cubic VCo2Ga (Pm-3m) by DFT-PBEsol -> density 8.564 g/cm³, mean distance to the nearest neighbour 2.442 Å, lattice constant a 5.698 Å
C4H5BrClN3 (P-1) by HSE06+D3 -> volume 12 Å³/atom; vs measured: volume = 11.97 Å³/atom (158 K, diffraction)
pyrite-type silicon(IV) oxide by r2SCAN+SOC -> volume 7 Å³/atom; vs measured: SiO2 (P3221): volume = 12.56 Å³/atom (298 K, diffraction)
monoclinic Ba3In2P4 (C2/c) by SevenNet-0 (machine-learned potential) -> energy of formation -0.8 eV/atom